Simulation summary

Within r2SCAN meta-GGA, Zn$_{2}$PBr [I-42d, No. 122] (-1.5% [001] uniaxial strain) is found to have a volume of 23 Å³ per atom.
RbCdInBr$_{6}$ (rubidium cadmium indium bromide) [P312, No. 149] was studied in PET-OMAD-S (machine-learned potential), where its elastic constant C44 equals 4.50 GPa, its Poisson's ratio (Hill average) equals 0.320, its longitudinal speed of sound in a polycrystal equals 2.050 km/s, its transverse speed of sound in a polycrystal equals 1.055 km/s and its elastic Debye temperature equals 106.2 K.
tetragonal barium tungsten oxide ((001) biaxial strain, ε = +2%) was studied in HSE06 hybrid DFT, where its computed smallest direct gap equals 6.327 eV.
Within DFT (PBEsol), ordered Na$_{0.8}$K$_{0.2}$I [Immm, No. 71] is found to have a mean electron mass of 0.27 electron masses.
Within DFT (PBEsol), AgAlSiS$_{4}$ [I-4, No. 82] is found to have an energy of formation of -0.7 eV per atom.
Within PET-OMat-S+D3(BJ) (machine-learned potential), BeMgSn$_{2}$As$_{4}$ (beryllium magnesium tin arsenide) [I-42m, No. 121] is found to have a volume of 24 Å³ per atom.
MgScPt intermetallic [Cmcm, No. 63] (-4.5% equibiaxial strain in (001), other strain components zero) was studied in HSE06 hybrid DFT, where its density of states within about 0.2 eV of the Fermi level equals 0.460 states/eV per atom, its energy relative to the unstrained cell equals 66.75 meV/atom and its mean in-plane stress, positive in tension equals -14.31 GPa.
ZnAl2HfO6 [R3] was studied in r²SCAN+D3(BJ)-ATM, where its mean electron mass equals 0.47 electron masses.
KRb₃Sr₄Bi₄ [No. 107] was studied in SevenNet-0+D3(BJ) (machine-learned potential) (remark: doubtful: it relaxed to a cell whose proportions differ from the given one's by over 8%), where its volume equals 45 Å³ per atom.
Within HSEsol, CaCuPtSi$_{2}$ (calcium copper platinum silicide) [I-4m2, No. 119] (+2.4% equibiaxial strain in (001), other strain components zero) (remark: without LO-TO splitting) is found to have a top optical phonon of 364 cm⁻¹.
ScSeH [P-6m2, No. 187] was studied in DFT (PBEsol), where its energy of formation equals -1.4 eV per atom.
Within MACE-MPA-0 (machine-learned potential), InAl$_{3}$N$_{2}$As$_{2}$ [P3m1, No. 156] is found to have a shear modulus (Hill average) of 33.16 GPa, a Young's modulus (Hill average) of 88.83 GPa, an elastic constant C11 of 118.8 GPa, an elastic constant C12 of 72.07 GPa, an elastic constant C13 of 67.49 GPa and an elastic constant C33 of 193.0 GPa.
Within HSE06 hybrid DFT, MgBeC4 [Cmmm] is found to have a computed band gap of 3.3 eV.
WC-type molybdenum monophosphide was studied in DFT-LDA, where its volume equals 14 Å³ per atom. As measured, it has a volume of 14.35 Å³/atom (diffraction).
Rn [P63/mmc] (at 3 GPa) was studied in rVV10, where its volume equals 47 Å³ per atom.
In3GaPSb3 [Pm] was studied in r2SCAN meta-GGA, where its volume equals 31 Å³ per atom.
Li$_{2}$CaMgBr$_{5}$Cl [P1, No. 1] was studied in PET-MAD-S 1.6+D3(BJ) (machine-learned potential), where its bulk modulus equals 29 GPa.
Within HSE06 hybrid DFT, Mg$_{2}$ScAg intermetallic [P4/mmm, No. 123] is found to have a computed band gap of 0.0 eV.
MnGa$_{2}$ intermetallic [P6/mmm, No. 191] was studied in PBEsol+SOC, where its computed band gap equals 0.0 eV.
Within WC, Sr2WAlO6 [Fm-3m] is found to have an energy of formation of -2.8 eV per atom.
Within vdW-DF2, LaRuIrP$_{2}$ (lanthanum ruthenium iridium phosphide) [I-4m2, No. 119] is found to have a volume of 20 Å³ per atom.
Within DFT-LDA, InZr6Al [P4/mmm] is found to have a density of states within about 0.2 eV of the Fermi level of 0.755 states/eV per atom.
Within r²SCAN+rVV10, HfCuNi intermetallic [I4mm, No. 107] is found to have a density of states within about 0.2 eV of the Fermi level of 0.360 states/eV per atom, a mean Fermi velocity of 5.134 10⁵ m/s, a Drude plasma energy (mean over directions) of 4.442 eV, a Drude plasma energy (in the basal plane) of 4.704 eV, a Drude plasma energy (along c) of 3.867 eV and a resistivity times mean free path, ρλ (mean over directions) of 14.01 10⁻¹⁶ Ω m².
MgZn3Se2Te2 [P3m1] (at 4 GPa) was studied in HSE06 hybrid DFT, where its volume equals 25 Å³ per atom.
tantalum diantimonide (TaSb$_{2}$) [P4/nmm, No. 129] was studied in TPSS, where its density of states within about 0.2 eV of the Fermi level equals 0.565 states/eV per atom.
CdTe [C2] was studied in PET-OMat-S (machine-learned potential), where its volume equals 32 Å³ per atom. Experimentally, CdTe (F-43m) has a volume of 34.01 Å³/atom (diffraction).
Within r2SCAN meta-GGA, MgCd$_{2}$Hg$_{2}$Te$_{5}$ (magnesium cadmium mercury telluride) [R3m, No. 160] ((0001) biaxial strain, ε = +1%) is found to have a volume of 35 Å³ per atom.
TbSCl [P4/nmm, No. 129] was studied in r2SCAN meta-GGA, where its largest spin moment on one atom equals 5.952 μB.
CaPdF6 [Fm-3m] (on the lattice of SrPdF6) was studied in r2SCAN meta-GGA (remark: without LO-TO splitting), where its top optical phonon equals 560 cm⁻¹.
Within DFT (PBEsol), Mg$_{3}$MoP$_{4}$ (magnesium molybdenum phosphide) [Pmn2$_{1}$, No. 31] (-1% [100] uniaxial strain) (remark: without LO-TO splitting) is found to have a top optical phonon of 424 cm⁻¹.
Within DFT (PBEsol), Mn$_{2}$FeCo intermetallic [Pmm2, No. 25] (at a pressure of 4 GPa) is found to have a lowest optical phonon at the zone centre (negative if imaginary) of 172.8 cm⁻¹.
Pd$_{2}$CuAu intermetallic [P4/mmm, No. 123] was studied in DFT (PBEsol) (remark: without LO-TO splitting), where its top optical phonon equals 234 cm⁻¹.